DFT results

Experimentally, ZrB12 (Fm-3m) has a volume of 7.82 Å³/atom (293 K, diffraction). Calculations on ZrB₁₂ (Fm3̄m) with r2SCAN-L yield an average volume per atom of 7.8 Å³ per atom. With PET-OMAD-S+D3(BJ) (machine-learned potential), we obtain for O1-NiO₂ (-1.5% uniaxial strain along [0001]) an average volume per atom of 9.6 Å³ per atom. With PBEsol, we obtain for ordered HgSnAs₀.₅Sb₁.₅ (Amm2) an average volume per atom of 32.9 Å³ per atom. Calculations on Fe2Pd2Ni5 (C2/m) (+1.5% biaxial strain in the (010) plane) with r2SCAN yield an average volume per atom of 12.0 Å³ per atom. With PET-OMAD-S (machine-learned potential), we obtain for OsGa₂ (Fddd) an average volume per atom of 14.0 Å³ per atom. With r2SCAN, we obtain for Cs₆TeSO₈F₂ (F4̄3m) (+3% biaxial strain in the (111) plane) an average volume per atom of 25.7 Å³ per atom. With r2SCAN+D3(BJ), we obtain for CH3F (P21/c) an average volume per atom of 8.5 Å³ per atom. With PBEsol, we obtain for Cs₃Tl₂GaO₆ (C2/m) an average volume per atom of 16.7 Å³ per atom. With PBEsol, we obtain for Y₁₀CdAg (Cmmm) an average volume per atom of 28.7 Å³ per atom. Calculations on HfTiSb (P-62m) with PET-OMAD-S (machine-learned potential) yield an average volume per atom of 19.6 Å³ per atom. With r2SCAN, we obtain for Ti₂ZrPd₄Ge₂Si₂ (Immm) an average volume per atom of 15.6 Å³ per atom. With BEEF-vdW, we obtain for U3RuRh2Sn3 (P-6) (+1.5% biaxial strain in the (0001) plane) an average volume per atom of 21.8 Å³ per atom. With HISS, we obtain for Ta₃CrAl₂C₂ (P3m1) (+1% biaxial strain in the (0001) plane) an average volume per atom of 13.4 Å³ per atom. Calculations on TaTiW₄ (C2/m) (-0.8% uniaxial strain along [010]) with EAM (force field) yield an average volume per atom of 16.3 Å³ per atom. As measured, unstrained Sr2VO4 (I4/mmm) has a volume of 13.22 Å³/atom (diffraction). Calculations on layered perovskite Sr₂VO₄ (+1.5% biaxial strain in the (001) plane) with CHGNet 0.3.0 (machine-learned potential) yield an average volume per atom of 13.8 Å³ per atom. Calculations on CuAuAl₂Se₄ (I4̄) (at 1 GPa) with PBEsol yield an average volume per atom of 22.2 Å³ per atom. Calculations on CuAg3Hg2Si2S8 (P1) with r2SCAN yield an average volume per atom of 21.5 Å³ per atom. With PBEsol, we obtain for ZrIr₂Si (Cmcm) (-1.5% biaxial strain in the (010) plane) an average volume per atom of 15.1 Å³ per atom. As measured, GeSe (Pnma) has a volume of 22.57 Å³/atom (diffraction). With BEEF-vdW, we obtain for hexagonal GeSe (remark: doubtful: it relaxed to a cell whose proportions differ from the given one's by over 8%) an average volume per atom of 27.3 Å³ per atom. In experiments on MgSiO3 (Pbca) at ambient pressure, the volume is 10.43 Å³/atom (diffraction). With PBEsol, we obtain for post-perovskite MgSiO₃ (at 4.5 GPa) an average volume per atom of 8.1 Å³ per atom. Calculations on WPS5 (C2/c) with HSE06 yield an average volume per atom of 21.5 Å³ per atom. With OFR2, we obtain for SrNiSe₃ (P6₃mc) an average volume per atom of 22.3 Å³ per atom. With r2SCAN, we obtain for WOS (P4/nmm) an average volume per atom of 14.4 Å³ per atom. With rev-vdW-DF2, we obtain for Y2Sc2O (P4/mmm) (at 4 GPa) an average volume per atom of 20.1 Å³ per atom.